Compound & Space group & Case & Theory & Remark & Result & experiment \\
\hline
InSbSSe2 & P3m1 & - & r2SCAN+D3(BJ) & - & electron effective mass 0.18 m_e & - \\
TiCu$_{2}$Al$_{3}$ & No. 123 & - & PBEsol & - & resistivity times mean free path, ρλ (in the basal plane) 12.90 10⁻¹⁶ Ω m²; resistivity times mean free path, ρλ (along c) 11.30 10⁻¹⁶ Ω m²; Poisson's ratio (Hill average) 0.278; longitudinal speed of sound in a polycrystal 6.513 km/s; transverse speed of sound in a polycrystal 3.613 km/s; elastic Debye temperature 499.2 K & - \\
K$_{2}$BaO$_{2}$ & No. 164 & - & vdW-DF-cx & - & volume 21.2 Å³/atom & - \\
TiTaW2Mo4 & P4/mmm & - & PET-MAD-S 1.6 (machine-learned potential) & - & formation energy -0.15 eV/atom & - \\
Ba$_{2}$AuP & No. 225 & - & rSCAN & - & hole mass (harmonic mean over directions) 0.263 m_e & - \\
CoNi2Ge3 & P4/mmm & - & r2SCAN & - & volume 12.5 Å³/atom & - \\
Ta2Ti3Ni & R-3m & - & MACE-MPA-0 (machine-learned potential) & - & lowest optical phonon at the zone centre (negative if imaginary) 56.74 cm⁻¹ & - \\
Li3GdAs2 & P-3m1 & - & WC & - & largest spin moment on one atom 7.116 μB & - \\
Ti$_{2}$Si$_{3}$ & No. 43 & - & HSE06 & - & theoretical band gap 0.00 eV & - \\
GeSi$_{7}$C$_{8}$ & No. 216 & - & vdW-DF2 & - & bulk modulus 184 GPa & - \\
MgAl$_{2}$O$_{4}$ spinel & No. 227 & - & r2SCAN & - & theoretical smallest direct gap 6.209 eV & - \\
Hf$_{3}$N$_{4}$ & No. 166 & - & evGW0@r2SCAN & - & theoretical smallest direct gap 2.269 eV & Hf3N4 (I-43d): band gap = 1.8 eV (at an unstated temperature, by x-ray absorption and emission) \\
ScSbO4 & I41/a & - & PBEsol & - & electron effective mass 0.42 m_e & - \\
GaCl$_{2}$I & No. 12 & P = 4.5 GPa & HSE06+D3 & - & volume 26.9 Å³/atom & - \\
YPtAuAg & No. 119 & - & r2SCAN & - & lattice constant a 4.223 Å; lattice constant c 8.417 Å; density 13.03 g/cm³; mean distance to the nearest neighbour 2.981 Å; shortest distance from Ag to its first shell of neighbours 2.981 Å; longest distance from Ag to its first shell of neighbours 2.986 Å & - \\
Sc$_{2}$CuAgSe$_{4}$ & No. 8 & - & PET-OMat-S+D3(BJ) (machine-learned potential) & - & shear modulus (Hill average) 21.81 GPa; Young's modulus (Hill average) 58.09 GPa; highest zone-centre vibration of the computed cell 278.7 cm⁻¹; energy of mixing from ScCuSe2 and ScAgSe2 in the C2/m structure 25.85 meV/atom; Poisson's ratio (Hill average) 0.332; longitudinal speed of sound in a polycrystal 3.921 km/s & - \\
Cd8S6SeTe & R3m & +2% uniaxial strain along [0001] & TM & - & theoretical band gap 0.00 eV & - \\
ScGe$_{2}$InSe$_{5}$ & No. 156 & - & HSE06 & - & density of states within about 0.2 eV of the Fermi level 0.240 states/eV per atom & - \\
Cs$_{4}$AuAgAs$_{2}$ & No. 12 & - & AM05 & doubtful & electron effective mass 0.40 m_e & - \\
Cu$_{5}$Sn$_{2}$ & No. 123 & in the Pt$_{5}$Sn$_{2}$ lattice & HSE06 & - & theoretical band gap 0.00 eV & - \\
CaZrF$_{6}$ & No. 12 & - & mBEEF & - & volume 19.7 Å³/atom & - \\
Cs$_{2}$TlGaSe$_{6}$ & No. 8 & - & optB88-vdW & - & theoretical band gap 0.00 eV & - \\
CaAlYZn & P4mm & - & HSE06 & - & density of states within about 0.2 eV of the Fermi level 0.459 states/eV per atom; mean Fermi velocity 5.258 10⁵ m/s & - \\
In2AlGaN3As & Cm & - & OFR2 & - & density of states within about 0.4 eV of the Fermi level 0.128 states/eV per atom & - \\
BaCu$_{3}$O$_{4}$ & No. 65 & uniaxial strain ∥ [001]: +4.5% & PBEsol & doubtful & volume 15.3 Å³/atom & unstrained BaCu3O4 (Cmmm): volume = 14.80 Å³/atom (diffraction) \\
In$_{4}$BiSb$_{2}$Se & No. 121 & (100) in-plane biaxial strain of -1% & HSE06 & - & theoretical band gap 0.00 eV & - \\
ZrRu$_{3}$B & No. 221 & - & r2SCAN+rVV10 & - & volume 13.8 Å³/atom & - \\
LiLaS2 & P-3m1 & - & PBEsol & - & formation energy -1.75 eV/atom & - \\
NbHf$_{3}$C$_{4}$ & No. 47 & - & HISS & - & theoretical band gap 0.00 eV & - \\
WMoAl$_{2}$ & No. 65 & - & OFR2 & - & density of states within about 0.2 eV of the Fermi level 0.598 states/eV per atom; mean Fermi velocity 6.664 10⁵ m/s & - \\
La$_{2}$BCl & No. 166 & - & HSE06 & - & density of states within about 0.2 eV of the Fermi level 0.568 states/eV per atom; mean Fermi velocity 1.691 10⁵ m/s; shear modulus (Hill average) 26.09 GPa; Young's modulus (Hill average) 65.71 GPa; elastic constant C11 93.82 GPa; elastic constant C12 35.66 GPa & - \\
IrRhZnAl & No. 216 & - & r2SCAN-L & - & density of states within about 0.2 eV of the Fermi level 0.257 states/eV per atom; mean Fermi velocity 8.924 10⁵ m/s & - \\